Calculated properties

At the HSE06 level, PdCu2 [C2/m, #12] (at 16 GPa) shows a DOS within ~0.2 eV of E_F of 0.243 states/eV per atom. At the r2SCAN+D3(BJ) level, Sn4S5Se2Te [P3m1, #156] (-1.5% uniaxial strain along [11-20]) shows an average transverse strain of 0.424 %. According to HSE06+D3(BJ), C10Br8N2 [P21/c, #14] (at 3 GPa) (remark: doubtful) has a m_h* (harmonic average over directions) of 1.987 mₑ. According to PBEsol, CaCu [P63/mmc, #194] (on the lattice of SrCu) has an average nearest-neighbor distance ⟨d_NN⟩ of 2.754 Å and a ⟨d_NN⟩ (Ca site, 6-fold coordination) of 3.054 Å. According to vdW-DF2, HfPt2S2Se4 [P3m1, #156] has an atomic volume of 24.9 Å3/atom. According to MACE-MPA-0+D3(BJ) (machine-learned potential), Sc3SbSe2Te4 [Pm, #6] has a heat of formation of -1.07 eV atom⁻¹. According to PBEsol, Mn3Pt5 [P2/m, #10] has a lattice parameter along the a axis of 5.425 Å, a b-axis lattice constant of 3.857 Å, a lattice parameter c of 5.437 Å, a density ρ of 16.64 g/cm³, an average nearest-neighbor distance ⟨d_NN⟩ of 2.673 Å and a β angle of the conventional unit cell of 90.99 deg. At the HSE06 level, CaPdNi [Imma] shows a DOS within ~0.2 eV of E_F of 0.336 states/eV per atom. According to LDA, Hg2Ge2SeO [P21/m, #11] (remark: doubtful: it includes the strain energy of another functional's geometry) has a heat of formation of -0.34 eV atom⁻¹. According to HISS, CsNpCuS3 [Cmcm, #63] has a max. atomic spin moment m_s of 2.898 Bohr magnetons. At the r2SCAN+D3(BJ) level, PbZnTe2 [R3m, #160] (+2% biaxial strain in the (0001) plane, other dimensions held) shows a m_h* (harmonic average over directions) of 0.445 mₑ, a strain-induced change in total energy of 6.572 meV/atom and a half-trace of the in-plane stress tensor (compression negative) of 1.456 GPa. According to LDA, Pd5Cu4 [I4/mmm] (-2% biaxial strain in the (100) plane) has a DOS within ~0.2 eV of E_F of 0.774 states/eV per atom. According to MACE-MPA-0 (machine-learned potential), Sr4Au2O [P21/m] has a heat of formation of -1.23 eV atom⁻¹. At the PBEsol+SOC level, Sr2HfFeO6 [Fm-3m] shows a total magnetic moment per atom of 0.20 μB per atom. At the HSE06 level, BaGa2B2Se7 [R32, #155] shows a heat of formation of -0.61 eV atom⁻¹. At the SOGGA level, CdFeIr2 [Fm-3m, #225] shows a wavenumber of the lowest-lying optical phonon at the Brillouin zone centre (negative if imaginary) of 138.0 1/cm. At the PET-MAD-S 1.6 (machine-learned potential) level, InGa3PSb3 [Amm2] shows a bulk modulus of 52 GPa. According to SevenNet-0 (machine-learned potential), ZrMn3Pd12 [P4/mmm] has an atomic volume of 15.6 Å3/atom. According to r2SCAN+D3(BJ), C6H6O7 [P212121] has a m_h* (harmonic average over directions) of 7.377 mₑ. According to r2SCAN, Zr2Fe2GeSb [I-42d, #122] has a total magnetic moment per atom of 0.50 μB per atom. At the rMS-RPBEl level, MoReS4 [P-6m2, #187] (remark: doubtful: it includes the strain energy of another functional's geometry) shows a heat of formation of -0.39 eV atom⁻¹. At the r2SCAN+D3(BJ) level, C14H8Se2 [Pbca] (at 2 GPa) shows an effective mass of electrons of 1.73 mₑ. According to PET-OMat-S (machine-learned potential), MnAu6Ag2 [C2/m, #12] (-1.2% biaxial strain in the (100) plane) has an atomic volume of 17.4 Å3/atom. According to PBEsol+SOC, MnFeSi2 [P4/mmm] has a calculated band gap E_g of 0.00 eV. At the HSE06 level, CdNi2Al [P4/mmm, #123] shows a calculated band gap E_g of 0.00 eV. At the PBEsol level, Hf2CrIr [P4/mmm, #123] shows a calculated band gap E_g of 0.00 eV. At the HSE06 level, BaMn2F6 [P-31m] (on the lattice of PbMn2F6) shows a total magnetic moment per atom of 1.11 μB per atom. At the PBEsol level, MoNi3Ag4 [R3m, #160] shows an atomic volume of 14.2 Å3/atom. At the rVV10 level, Si2H2Cl4 [P21/c, #14] (at 1 GPa) shows an atomic volume of 20.6 Å3/atom. According to PBEsol, Nb7Ti [I4/mmm, #139] has a wavenumber of the lowest-lying optical phonon at the Brillouin zone centre (negative if imaginary) of 106.1 1/cm. According to rev-vdW-DF2, Hg3Bi2S2Cl8 [C2/m, #12] has an effective mass of electrons of 1.59 mₑ. According to PET-OMAD-S+D3(BJ) (machine-learned potential), S [C2/c, #15] (remark: doubtful: it relaxed to a cell whose proportions differ from the given one's by over 8%) has an atomic volume of 21.8 Å3/atom. In the lab, S (Fddd) shows a volume of 25.32 Å³/atom (diffraction).